Simulation summary

Nb₄NiB₄ (space group Immm) by GGA-PBE -> density 7.64 g/cm³, energy above competing phases 37 meV/atom, cohesive energy 7.10 eV/atom, states at Fermi level 0.51 per eV per atom
CrHfS₃ (space group Pna2₁) by a study of an altermagnet's splitting in HSE06 (with r2SCAN's k-mesh correction) (remark: from a coarse k-mesh) -> mean altermagnetic splitting in HSE06 0.039 eV
Ag2SrI4 (space group R3m) by r2SCAN+rVV10 -> volume 38.6 Å³ per atom
KPtTaTe₃ (space group Cmcm) by r²SCAN -> volume 28.0 Å³ per atom
CsAgCl₂ (space group P4/nmm) by GGA-PBEsol -> volume 30.0 Å³ per atom [experiment: CsAgCl2 (Cmcm): volume = 29.84 Å³/atom (diffraction)]
RbBaCuC₄ (space group I4mm) by r²SCAN -> net magnetic moment 0.00 μB per atom
YAgO₂ (space group R-3m) by r2SCANh -> formation energy -2.50 eV per atom
Pd₆As₂Se₁₁ (space group P1) by r²SCAN -> calculated least direct gap 1.07 eV